Computed values

diindium pentatelluride (In2Te5) (space group Cmc21), two-dimensional structure, 2-layer stack by PBE+D3(BJ) → electron affinity 4.06 eV
LiBeAs (space group P4/nmm), (100) surface, t_film = 11.3 Å by PBE → electron affinity 2.97 eV
zinc-blende gallium(III) antimonide (space group F-43m), (110) surface, t_film = 11.0 Å by HSE06 → electron affinity 3.75 eV [expt.: electron affinity 4.06 eV (single crystal, (110) face, photoelectric threshold minus gap)]
zinc-blende indium monophosphide (space group F-43m), (110) surface, t_film = 14.5 Å by PBEsol → electron affinity 4.17 eV [expt.: electron affinity 4.4 eV ((110) face, derived from the photoelectric threshold)]
rutile germanium(IV) oxide (space group P42/mnm), (101) surface, t_film = 4.8 Å by TPSS → electron affinity 4.64 eV
Pb2SnSe2Te (space group I4/mmm), (110) surface, t_film = 9.2 Å by r2SCAN → electron affinity 3.60 eV
Sn2SiGe3 (space group Cm), (010) surface, 4.3 Å film, hydrogen-capped by HSE06 → electron affinity 2.98 eV
zinc-blende gallium monophosphide (space group F-43m), (110) surface, t_film = 15.6 Å by HSE06@PBE → electron affinity 3.86 eV [expt.: electron affinity 3.45 eV (single crystal, (110) face, cleaved surface, approximate preliminary value, photoemission)]
In3Ga2P3As2 (space group R3m), (11-20) surface, t_film = 6.1 Å by PBE+D3 → electron affinity 4.68 eV
TlGaPAs (space group P3m1), (11-20) surface, t_film = 4.1 Å by PBE → electron affinity 3.74 eV
Li2ScInO4 (space group I-4m2), (100) surface, 6.4 Å film by HSE06 → electron affinity 2.13 eV
GaAl2Sb3 (space group P3m1), (11-20) surface, t_film = 6.6 Å by PBE → electron affinity 4.73 eV
YLuO3 (space group P63/mmc), (11-20) surface, t_film = 3.6 Å by PBEsol → electron affinity 2.09 eV
IrSbS (space group Pmn21), (100) surface, 3.8 Å film by LDA → electron affinity 4.70 eV
Ga2AlPAs2 (space group P3m1), (11-20) surface, t_film = 8.0 Å by PBE → electron affinity 4.04 eV
Sr2CN2Cl2 (space group C2/m), (100) surface, t_film = 9.5 Å by PBEsol → electron affinity 1.21 eV